SiH4 (Cmcm)
functional: DFT-r2SCAN
volume: 8 Å³/atom

cubic AlAuY (F-43m, No. 216)
functional: DFT-PBEsol
lowest optical phonon at the zone centre (negative if imaginary): 140.8 cm⁻¹

trigonal Mo4S2Se3Te3 (P3m1, No. 156)
functional: DFT (LDA)
calculated band gap: 0.0 eV

L12 LaPd3
functional: PBEsol+SOC
density of states within about 0.2 eV of the Fermi level: 0.253 states/eV per atom
mean Fermi velocity: 7.214 10⁵ m/s

PbBi2ZrO6 (R3), R3 order with 80% unlike pairs
functional: SevenNet-0+D3(BJ) (machine-learned potential)
energy relative to the R3 order with 100% unlike pairs: 8.885 meV/atom

cubic GaMnPt2 (Fm-3m, No. 225)
functional: DFT-PBEsol
volume: 14 Å³/atom

tantalum diselenide (TaSe2), 2D sheet, in the TaS2 lattice
functional: PET-OMat-S (machine-learned potential)
remark: without LO-TO splitting
highest zone-center phonon frequency: 270 cm-1

MoP (P-6m2), at 2.5 GPa
functional: MACE-MPA-0 (machine-learned potential)
volume: 14 Å³/atom
expt.: MoP (P-6m2) at ambient pressure: volume = 14.35 Å³/atom (diffraction)

orthorhombic Nb3Si4Zr (Pmm2, No. 25)
functional: DFT (LDA)
formation energy: -0.4 eV/atom

gold (Au)
functional: DFT-PBEsol
volume: 17 Å³/atom
expt.: volume = 16.88 Å³/atom (293 K, diffraction)

TiMn2 (P63/mmc), -2.4% biaxial strain in the (0001) plane
functional: MACE-MPA-0 (machine-learned potential)
volume: 12 Å³/atom
expt.: unstrained TiMn2 (P63/mmc): volume = 13.27 Å³/atom (diffraction)

shandite Co3InS2Sn, under biaxial strain of +1.5% in the (11-20) plane
functional: DFT-PBE
energy relative to the unstrained cell: 3.999 meV/atom
mean in-plane stress, positive in tension: 2.809 GPa

In (Fm-3m)
functional: PW91
volume: 28 Å³/atom
expt.: In (I4/mmm): volume = 26.14 Å³/atom (diffraction)

WAl4 (Cm), +0.5% uniaxial strain along [001]
functional: DFT-r2SCAN
longest distance from Al to its first shell of neighbours: 3.328 Å

trigonal Ge4S3Se4Te (P3m1, No. 156)
functional: DFT (LDA)
remark: doubtful: it includes the strain energy of another functional's geometry
formation energy: -0.2 eV/atom

YSc4N5 (R-3m)
functional: DFT-PBEsol
lattice constant a: 3.215 Å
lattice constant c: 39.38 Å
density: 4.789 g/cm³
mean distance to the nearest neighbour: 2.264 Å
shortest distance from Y to its first shell of neighbours: 2.355 Å
longest distance from Y to its first shell of neighbours: 2.355 Å

trigonal Au3CsSe2 (P-3m1, No. 164)
functional: DFT-PBE
volume: 34 Å³/atom
expt.: volume = 29.64 Å³/atom (diffraction)

GaAs (P63mc), on the lattice of InAs
functional: GFN1-xTB (tight binding)
remark: without LO-TO splitting
highest zone-center phonon frequency: 167 cm-1
expt.: unstrained GaAs (F-43m): highest zone-centre phonon = 268.2 cm⁻¹ (far-infrared ellipsometry)

monoclinic B8CrMn (C2/m, No. 12), ε_[100] = +1.2%, uniaxial
functional: DFT-PBE
net magnetic moment: 0.1 μB/atom

orthorhombic ordered W0.75Mo0.25O3 (Pmm2, No. 25), under biaxial strain of -1.6% in the (001) plane
functional: DFT-PBEsol
volume: 14 Å³/atom

orthorhombic O5VW (Pmn21, No. 31)
functional: DFT-r2SCAN
largest spin moment on one atom: 0.932 μB

orthorhombic MnO4Pb (Cmmm, No. 65)
functional: DFT-PBE
remark: without LO-TO splitting
highest zone-center phonon frequency: 638 cm-1

α-cristobalite silica (P41212, No. 92), ε_[001] = -1.5%, uniaxial
functional: non-SCC DFTB (tight binding)
volume: 13 Å³/atom
expt.: unstrained SiO2 (P41212): volume = 14.27 Å³/atom (diffraction)

hexagonal AlSn (P63/mmc, No. 194)
functional: r2SCAN+SOC
remark: doubtful
density of states at the Fermi level: 0.385 states/eV per atom
mean Fermi velocity: 7.494 10⁵ m/s

BiO2 (P42/mnm), at 8 GPa
functional: DFT-r2SCAN
volume: 15 Å³/atom
expt.: BiO2 (P21/m) at ambient pressure: volume = 23.80 Å³/atom (298 K, diffraction)

tetragonal Mn2OSe (P-4m2, No. 115)
functional: RPBE
calculated band gap: 0.0 eV

orthorhombic ordered Ta0.25Nb0.75N (Pmm2, No. 25), (001) biaxial strain, ε_∥ = +4.5%, ε_⊥ = 0
functional: PET-OMat-S (machine-learned potential)
remark: without LO-TO splitting
highest zone-center phonon frequency: 560 cm-1

Sc3GaAlN5 (I4mm)
functional: MACE-MPA-0+D3(BJ) (machine-learned potential)
lowest optical phonon at the zone centre (negative if imaginary): 60.62 cm⁻¹

tetragonal Ge2HoOs2 (I4/mmm, No. 139)
functional: MACE-MPA-0 (machine-learned potential)
lowest optical phonon at the zone centre (negative if imaginary): 65.53 cm⁻¹

rock-salt tin arsenide
functional: PET-OMat-S (machine-learned potential)
volume: 24 Å³/atom

hexagonal CoGeTi (P-62m, No. 189), under biaxial strain of +2.4% in the (11-20) plane
functional: PET-OMat-S (machine-learned potential)
energy relative to the unstrained cell: 12.21 meV/atom
mean in-plane stress, positive in tension: 5.699 GPa

cubic perovskite BaMoO3, at p = 15 GPa
functional: DFT-PBE
density of states within about 0.2 eV of the Fermi level: 0.352 states/eV per atom